With SCAN+rVV10, we obtain for a neutral Au monovacancy (V_Au) in orthorhombic Mg₂Pt₅Au in Pbam, No. 55 (32-atom supercell) a density of electronic states g(E) within roughly 0.4 eV on either side of the Fermi level of 0.691 states/eV per atom.
Calculations on the (10-11) surface of FeRh4Si2 in R-3m (10.4 Å film) with rMS-RPBEl yield a calculated band gap of 0.00 eV.
Calculations on trirutile nickel antimonate(100) surface (t_film = 7.0 Å) with HSE06 yield a calculated band gap of 2.73 eV. Measurements on NiSb2O6 (tetragonal trirutile, P42/mnm) find a band gap of 3.2 eV (powder, nanostructure, UV-vis absorption).
Calculations on a Cd-for-Zn substitution (Cd_Zn) in hexagonal MgAgZn in P-6m2, No. 187 (1 out of 12) with PBEsol yield a substitutional energy of 0.11 eV.
With HISS, we obtain for monoclinic La₃Co₂Ge₄ in C2/m, No. 12 a density of electronic states g(E) within roughly 0.4 eV on either side of the Fermi level of 0.309 states/eV per atom.
With LDA, we obtain for rhombohedral Ge₃Bi₂S₆ in R3m, No. 160 a density of electronic states g(E) within roughly 0.4 eV on either side of the Fermi level of 0.202 states/eV per atom.
Calculations on monoclinic Ba₃Ag₄Sn₂ in C2/m, No. 12 with PBEsol yield a minimum nearest-neighbour distance of 2.723 Å.
With PBEsol, we obtain for orthorhombic TiSbTe in Immm, No. 71 an average volume per atom of 22.4 Å³/atom.
With PET-OMAD-S (machine-learned potential), we obtain for orthorhombic Ag₂Au₆Sn in Immm, No. 71 an average volume per atom of 17.5 Å³/atom.
With PBEsol, we obtain for a Bi-for-Se substitution (Bi_Se) in orthorhombic CsPSSe₂ in Immm, No. 71 (1 out of 16) a total spin moment m_s of the cell of 1 μB and a highest spin magnetic moment among all atomic sites of 0.235 μB.
Calculations on a (100) film of MgBiS2Br (about 13 Å thick (on the ordered crystal's own axes), with In for the outermost Bi) with HISS yield an ionization energy of 6.15 eV.
Calculations on a neutral N monovacancy (V_N) in hexagonal Ba₃RuN₃ in P6₃/m, No. 176 (28-atom supercell) with r2SCAN yield a density of electronic states g(E) within roughly 0.4 eV on either side of the Fermi level of 0.633 states/eV per atom.